{"compound": "Na3AsS4", "space_group": "No. 31", "method": "PET-OMAD-S+D3(BJ) (machine-learned potential)", "remark": "without LO-TO splitting", "top zone-centre optical mode [cm⁻¹]": 425}
{"compound": "ZrLiCsBr4Cl2", "space_group": "No. 5", "method": "rev-vdW-DF2", "remark": "doubtful", "electron effective mass [m_e]": 3.26}
{"compound": "cesium yttrium tin chloride (CsYSnCl6)", "space_group": "No. 149", "system": "-2.25% (0001) biaxial strain, out-of-plane dimension fixed", "method": "PET-OMAD-S (machine-learned potential)", "E(ε) − E(0) [meV/atom]": 4.913, "average in-plane normal stress (+ tensile, − compressive) [GPa]": -1.011}
{"compound": "SnSSe", "space_group": "No. 186", "method": "HSE06+D3(BJ)", "calculated Eg [eV]": 1.40, "experiment": "SnSSe (alloy, P-3m1): band gap = 1.59 eV (nanostructure, diffuse reflectance)"}
{"compound": "B2AlInPAs3", "space_group": "No. 8", "method": "M06-SX", "V/N [Å³/atom]": 18.4}
{"compound": "strontium indium oxide (SrIn2O4)", "space_group": "No. 4", "method": "DSH", "calculated direct band gap [eV]": 4.175, "experiment": "SrIn2O4 (Pnma): optical gap = 3.8 eV (from a Tauc plot, at an unstated temperature, by diffuse reflectance, on a powder)"}
{"compound": "beryllium cadmium zinc sulfide (Be3Cd2Zn2S7)", "space_group": "No. 160", "method": "GGA-PBEsol", "electron effective mass [m_e]": 0.26}
{"compound": "ordered Rb0.5K0.5F", "space_group": "No. 225", "method": "r²SCAN", "ΔHf [eV atom⁻¹]": -2.83}
{"compound": "MnCu2SiSe4", "space_group": "No. 121", "method": "PBEsol+DMFT", "largest lasting magnetic moment of any d shell in the paramagnetic regime [μB]": 4.822, "largest instantaneous d-electron local moment [μB]": 4.841}
{"compound": "Ti3TaGe2", "space_group": "P2/m", "method": "r²SCAN", "unit-cell parameter a [Å]": 4.166, "cell length b [Å]": 3.564, "c [Å]": 6.797, "mass density [g/cm³]": 8.120, "mean nearest-neighbour (NN) spacing [Å]": 2.707, "average bond length from Ta to its 12 closest atoms [Å]": 2.832}
{"compound": "Rh2Co3Ni", "space_group": "C2/m", "system": "-1% uniaxial strain along [001]", "method": "SevenNet-l3i5 (machine-learned potential)", "V/N [Å³/atom]": 12.2}
{"compound": "cesium lithium scandium chloride (Cs2LiScCl6)", "space_group": "No. 225", "system": "1 GPa", "method": "r²SCAN", "εs": 9.7}
{"compound": "barium calcium niobium oxide (Ba2CaNbO6)", "space_group": "No. 12", "system": "-1.5% strain applied along the [100] axis", "method": "HISS", "calculated Eg [eV]": 0.00}
{"compound": "W3HfC2As2", "space_group": "No. 156", "method": "MACE-MPA-0 (machine-learned potential)", "V/N [Å³/atom]": 13.6}
{"compound": "vanadium chromium oxide (VCrO2)", "space_group": "No. 166", "method": "AM05", "remark": "not the ground state", "density of electronic states g(E) within roughly 0.2 eV on either side of the Fermi level [states/eV per atom]": 0.750, "mean Fermi speed [10⁵ m/s]": 2.723, "near-EF spin polarization [%]": 11.46, "largest single-site spin moment (m_max) [μB]": 2.639}
{"compound": "CsRbSn2Br6", "space_group": "R32", "method": "GGA-PBEsol", "mh* (harmonic average over directions) [m_e]": 0.077, "highest Γ-point phonon frequency of the simulation cell [cm⁻¹]": 151.7}